Calculated properties

Formula  Space group  System  Theory  Volume [Å³ per atom]  expt.
Pt3 Se1  Cmcm, #63  P = 8 GPa  PET-OMAD-S (machine-learned potential)  15  -
Ba2LaTaO6  R-3  at 6 GPa  DFT (PBEsol)  15  -
As2 O9 S2  P2_1/c, #14  P = 1 GPa  rVV10  13  As2 O9 S2 (P21/c) at ambient pressure: volume 14.13 Å³/atom (diffraction)
Cl2 Fr3 H1  P-3m1, #164  -  PET-MAD-S 1.6+D3(BJ) (machine-learned potential)  39  -